{"compound": "CuGaPCl", "space_group": "I212121, orthorhombic", "system": "biaxially strained by -1.5% in the (001) plane", "method": "PET-OMAD-S (machine-learned potential)", "volume [Å³ per atom]": 19.9}
{"compound": "BiSbSeTe2", "space_group": "Cm, monoclinic", "system": "biaxially strained by +3% in the (001) plane", "method": "PET-OMat-S+D3(BJ) (machine-learned potential)", "volume [Å³ per atom]": 31.9}
{"compound": "Mn5C2", "space_group": "C2/c", "system": "+3% biaxial strain in the (001) plane", "method": "DFT (PBEsol)", "volume [Å³ per atom]": 9.1, "observed": "unstrained Mn5C2 (C2/c): volume = 9.66 Å³/atom (298 K, diffraction)"}
{"compound": "ordered Sc0.8In0.2N", "space_group": "Immm, orthorhombic", "system": "biaxially strained by +0.8% in the (010) plane", "method": "DFT (PBE)", "volume [Å³ per atom]": 11.9}
{"compound": "CoNi3Al4", "space_group": "Im-3m, cubic", "system": "biaxially strained by +1% in the (001) plane", "method": "MEAM (force field)", "volume [Å³ per atom]": 11.8}
{"compound": "YSc2InN4", "space_group": "I4/mmm", "method": "revPBE", "volume [Å³ per atom]": 13.0}
{"compound": "Hf3Ti4N7", "space_group": "R-3m, rhombohedral", "system": "biaxially strained by +1.6% in the (0001) plane", "method": "DFT (r2SCAN)", "volume [Å³ per atom]": 10.6}
{"compound": "MoReTe4", "space_group": "Cm, monoclinic", "method": "optB88-vdW", "remark": "doubtful: it relaxed to a cell whose proportions differ from the given one's by over 8%", "volume [Å³ per atom]": 27.4}
{"compound": "HfTi2SiO8", "space_group": "Pmmm, orthorhombic", "method": "DFT (r2SCAN)", "volume [Å³ per atom]": 10.4}
{"compound": "rutile tin dioxide", "system": "+1.5% [100] uniaxial strain", "method": "DFT (PBEsol)", "volume [Å³ per atom]": 12.2, "observed": "unstrained SnO2 (P42/mnm): volume = 11.91 Å³/atom (diffraction)"}
{"compound": "delafossite LuAgO2", "space_group": "R-3m, rhombohedral", "system": "+0.5% [11-20] uniaxial strain", "method": "PET-OMat-S (machine-learned potential)", "volume [Å³ per atom]": 15.8}
{"compound": "ordered Ga0.5Al0.5P0.5Sb0.5", "space_group": "Pmm2, orthorhombic", "method": "PET-OMAD-S (machine-learned potential)", "volume [Å³ per atom]": 24.2}
{"compound": "epsilon-InSe", "space_group": "P-6m2", "method": "PET-OMAD-S+D3(BJ) (machine-learned potential)", "volume [Å³ per atom]": 27.3}
{"compound": "GeInSbS4", "space_group": "I-4m2, tetragonal", "method": "DFT (PBE)", "volume [Å³ per atom]": 22.8}
{"compound": "SiGe", "space_group": "Pmma", "system": "+1.2% biaxial strain in the (100) plane", "method": "Tersoff (force field)", "volume [Å³ per atom]": 21.6}
{"compound": "ordered AlAs0.5Sb0.5", "space_group": "R3m, rhombohedral", "system": "biaxially strained by +1% in the (0001) plane", "method": "r2SCAN+rVV10", "volume [Å³ per atom]": 26.3}
{"compound": "ordered Hg0.4Zn0.6Se0.2Te0.8", "space_group": "Imm2, orthorhombic", "system": "biaxially strained by -3% in the (001) plane", "method": "DFT (LDA)", "volume [Å³ per atom]": 27.7}
{"compound": "AgAl3", "space_group": "P4/mmm, tetragonal", "system": "biaxially strained by -3% in the (001) plane", "method": "DFT (PBEsol)", "volume [Å³ per atom]": 15.6}
{"compound": "vanadium nitride", "space_group": "P63mc, hexagonal", "system": "at 9 gigapascals", "method": "DFT (PBEsol)", "volume [Å³ per atom]": 10.0, "observed": "VN (Fm-3m) at ambient pressure: volume = 8.79 Å³/atom (diffraction)"}
{"compound": "wurtzite indium antimonide", "method": "DFT (PBE)", "volume [Å³ per atom]": 36.5, "observed": "InSb (F-43m): volume = 33.85 Å³/atom (diffraction)"}
{"compound": "zirconium tetrachloride", "space_group": "P2/c, monoclinic", "method": "optB88-vdW", "volume [Å³ per atom]": 25.8, "observed": "volume = 27.82 Å³/atom (diffraction)"}
{"compound": "MnCoPtNi", "space_group": "Pmmm, orthorhombic", "method": "PET-OMat-S (machine-learned potential)", "volume [Å³ per atom]": 12.5}
{"compound": "Ni20B6Sn3", "space_group": "Fm-3m", "system": "-1.5% uniaxial strain along [111]", "method": "DFT (r2SCAN)", "volume [Å³ per atom]": 10.2, "observed": "unstrained Ni20B6Sn3 (Fm-3m): volume = 10.26 Å³/atom (diffraction)"}
{"compound": "PTaO4", "space_group": "Cmmm", "system": "+3% uniaxial strain along [010]", "method": "PET-OMAD-S (machine-learned potential)", "volume [Å³ per atom]": 9.7}